According to PBEsol, hexagonal Fe2Cu2InAl intermetallic in P-6m2, hexagonal (at 10 GPa) has a magnetic moment of 0.70 Bohr magnetons per atom. At the EAM (force field) level, orthorhombic W5Ni intermetallic in Cmmm, orthorhombic (at 7.5 GPa) shows a volume of 15.0 A^3/atom. At the PBEsol level, rhombohedral InAl intermetallic in R-3m, rhombohedral shows a lattice constant a of 3.139 angstrom, a cell parameter along the c axis of 14.76 angstrom, a density of 5.607 g/cm³ and an average nearest-neighbor distance ⟨dNN⟩ of 3.056 angstrom. At the PET-OMat-S+D3(BJ) (machine-learned potential) level, orthorhombic palladium niobium selenide (Pd3Nb2Se8) in Pbam, orthorhombic shows a volume of 21.6 A^3/atom. At the rigid-ion Morse (force field) level, cubic perovskite ZrBaO3 (+1.5% uniaxial deformation along [001]) shows a volume of 14.9 A^3/atom. When unstrained ZrBaO3 (Pm-3m) is measured, the volume is 14.73 Å³/atom (diffraction). At the PBEsol level, Ge15Si in Pm (-4.5% uniaxial strain along [010], other dimensions held) (remark: doubtful) shows a strain energy Es of 21.04 meV/atom. According to PBEsol, tetragonal PNbS4 in I-4, tetragonal ((001) in-plane biaxial strain of -2%) (remark: without LO-TO splitting) has a top zone-centre optical mode of 434 cm⁻¹. According to rev-vdW-DF2, trigonal hafnium molybdenum selenide (HfMoSe4) in P-3m1, trigonal has a theoretical band gap of 0.00 eV. According to PBEsol, monoclinic hafnium tungsten titanium oxide (HfWTi2O8) in Pm, monoclinic ((001) in-plane biaxial strain of +1%) has a lattice constant a of 4.768 angstrom, a length of lattice vector b of 3.023 angstrom, a cell parameter along the c axis of 9.311 angstrom, a density of 7.253 g/cm³, an average nearest-neighbor distance ⟨dNN⟩ of 1.969 angstrom and a minimum first-shell distance around Ti of 1.923 angstrom. At the PBE level, trigonal Hg2SSe in P3m1, trigonal ((0001) in-plane biaxial strain of -2.25%) shows a frequency of the lowest Γ-point optical mode (negative values denote imaginary frequencies) of 21.14 cm⁻¹. According to LDA, trigonal NbTaCN in P3m1, trigonal has a density of states within about 0.2 eV of the Fermi energy of 0.407 states/eV per atom and an avg. Fermi velocity vF of 4.533 10⁵ m/s. At the WC level, tetragonal hafnium tantalum boride (HfTaB2) in P4/mmm, tetragonal shows a density of states within about 0.2 eV of the Fermi energy of 0.316 states/eV per atom and an avg. Fermi velocity vF of 7.704 10⁵ m/s. According to PBE, Ag3CdNiSe4 in P-43m (spins alternating (110) planes) has a density of states within about 0.4 eV of the Fermi energy of 0.744 states/eV per atom and a largest atomic spin magnetic moment of 0.622 μ_B. According to r2SCAN, monoclinic Nb6CN5 in P2/m, monoclinic has a formation enthalpy of -1.10 eV atom⁻¹. According to PBEsol, tetragonal FeCo2Ni3 intermetallic in P4mm, tetragonal has a theoretical band gap of 0.00 eV. According to PET-OMat-S (machine-learned potential), hexagonal lanthanum cobalt iodide (La2Co2I) in P-6m2, hexagonal has an elastic constant C44 of 19.07 GPa, a Poisson's ratio from the Hill-averaged bulk and shear moduli of 0.290, a vL (polycrystal) of 3.521 km s⁻¹, a polycrystalline transverse sound velocity of 1.914 km s⁻¹ and a Debye temperature from elastic constants of 215.5 K. According to LAK, an isolated sheet of tungsten molybdenum sulfide (WMoS4) (+1% uniaxial strain along the shortest lattice vector) has a theoretical band gap of 1.95 eV. According to SevenNet-0+D3(BJ) (machine-learned potential), rhombohedral scandium bismuth gallium oxide (ScBiGa2O6) in R3, rhombohedral has a B0 of 143 GPa. According to r²SCAN+D3(BJ), tetragonal copper cadmium sulfide (CuCdS2) in P-4m2, tetragonal (at 2 GPa) has a density of states within about 0.2 eV of the Fermi energy of 0.764 states/eV per atom and an avg. Fermi velocity vF of 3.040 10⁵ m/s. According to HSE06, Ba3V2O7 in I4/mmm has a magnetic moment of 0.17 Bohr magnetons per atom. At the PBE level, tetragonal titanium niobium carbide (TiNbC2) in P4/mmm, tetragonal shows a density of states within about 0.2 eV of the Fermi energy of 0.326 states/eV per atom, an avg. Fermi velocity vF of 6.331 10⁵ m/s, a modulus of rigidity (Hill average) of 208.4 GPa, a Hill Young's modulus EH of 500.2 GPa, an elastic constant C11 of 544.9 GPa and an elastic constant C12 of 174.8 GPa. According to WC, alpha-VSr2O4 has a density of states within about 0.4 eV of the Fermi energy of 0.286 states/eV per atom, a spin polarization near EF of 77.43 % and a largest atomic spin magnetic moment of 0.747 μ_B. At the BLYP level, tetragonal GeZrO4 in P-4m2, tetragonal shows a volume of 11.6 A^3/atom. Measurements on GeZrO4 (I41/a) find a volume of 10.41 Å³/atom (diffraction). At the PBEsol level, rhombohedral Ge2STe in R-3m, rhombohedral (remark: doubtful: the gap is so narrow that the bands may be crossed or inverted) shows a theoretical band gap of 0.02 eV.